Calculated properties

With HSE06+D3(BJ), we obtain for ordered Sc0.5In0.5N (R-3m, #166) a calculated band gap of 3.04 eV.

Calculations on Cu2GaBSe4 (I-4, #82) with PBEsol yield a calculated band gap of 0.91 eV.

With PBEsol, we obtain for Zr3Ag3Au2 (Pmm2, #25) an electronic density of states near the Fermi level (within about 0.2 eV) of 0.595 states/eV per atom.

With LDA, we obtain for SrCaPb2O6 (I-42m, #121) (same cell size and shape as SrCaSn2O6) a hole effective mass (harmonic mean over directions) of 0.631 mₑ.

With PBEsol, we obtain for Mo2GaC MAX phase a cell volume per atom of 13.0 Å3/atom.

Calculations on CsH2AsO4 (P21/m) (+1% uniaxial strain along [100]) with PBE yield a maximum first-shell bond length around cesium of 3.759 Å and a mean strain normal to the load axis of -0.166 %.

In the lab, Ti5Si3 (P63/mcm) shows a volume of 15.57 Å³/atom (diffraction). Calculations on Ti5Si3 (P63/mcm) with PBE yield a cell volume per atom of 15.5 Å3/atom.

With PET-OMat-S+D3(BJ) (machine-learned potential), we obtain for Ba2SrTi3O9 (P4mm) (+0.8% biaxial strain in the (001) plane) a cell volume per atom of 12.8 Å3/atom.

In experiments on ZnS (P63mc), the band gap is 3.85 eV (4H). With WC, we obtain for 4H-ZnS (P63mc) a calculated band gap of 1.89 eV.

Calculations on Ta3Nb3C2P4 (P-3m1, #164) with PBEsol yield a cell volume per atom of 14.2 Å3/atom.

With PBE, we obtain for Ga2AlSb3 (Imm2, #44) (at 3 GPa) (remark: without LO-TO splitting) a top zone-centre optical mode of 324 cm-1.

Calculations on YAlN2 (P-6m2) with LDA yield a density of 4.427 g/cm³, an average nearest-neighbour interatomic distance of 2.135 Å, a lattice parameter a of 3.698 Å, a c-axis length of 4.559 Å and a mean distance d_avg of the 5 nearest atoms from the Y site of 2.193 Å.

Calculations on SnCd3Hf4O12 (Im-3, #204) (same cell size and shape as SnZn3Hf4O12) with PBEsol yield a calculated band gap of 3.31 eV.

Calculations on MoGeSi (P21/m, #11) (uniaxial [100] strain of +1%) with PBE yield an electronic density of states near the Fermi level (within about 0.4 eV) of 0.139 states/eV per atom, a strain energy of 1.220 meV/atom and a longitudinal stress in uniaxial tension (+) or compression (−) of 2.592 GPa.

Calculations on SnZrSi2O8 (I-4m2, #119) with rigid-ion Morse (force field) yield a lowest zone-center optical phonon frequency (negative if imaginary) of 134.2 cm-1.

Calculations on La2NiTi3O10 (I-4m2, #119) (biaxially strained by +3% in the (110) plane) with PBEsol yield an electronic density of states near the Fermi level (within about 0.4 eV) of 0.191 states/eV per atom, a strain energy of 16.31 meV/atom and an avg. in-plane stress (+ = tension) of 7.617 GPa.